Simulation summary

Mo3Pt5 (Pmm2, orthorhombic) by EAM (force field) -> lowest zone-center optical phonon frequency (negative if imaginary) 48.13 1/cm
LiTaS3 (Pnma, orthorhombic), (010) biaxial strain, ε∥ = +3%, ε⊥ = 0 by CAM-B3LYP -> calculated smallest valence-to-conduction band gap at the same k-point 4.603 eV
Sc2ZrNiCu2Al3 (Amm2), +1.5% biaxial strain in the (100) plane by GGA-PBEsol -> volume 16.1 Å^3/atom
Cr2GaC MAX phase, +2% uniaxial deformation along [0001] by r²SCAN -> average transverse strain -0.563 %
Na2ZrF6 (P-31m) by PET-MAD-S 1.6 (machine-learned potential) -> volume 13.8 Å^3/atom [measured: Na2ZrF6 (P21/c): volume = 13.34 Å³/atom (diffraction)]
beta-MgMoO4 by HSE06+BSE -> binding energy of the first direct exciton 2.324 eV, lowest bright exciton energy 4.336 eV, refractive index at λ = 589 nm from the Bethe–Salpeter equation 1.923 [measured: refractive index = 1.83 (powder, at 589 nm, middle principal value, grain immersion in white light)]
Li4SrAs2 (R-3m) by PET-MAD-S 1.6 (machine-learned potential) -> volume 19.2 Å^3/atom
C11H12FAtN4O3 (P1, triclinic) by DFT-LDA (remark: doubtful) -> CBM effective mass 1.79 m₀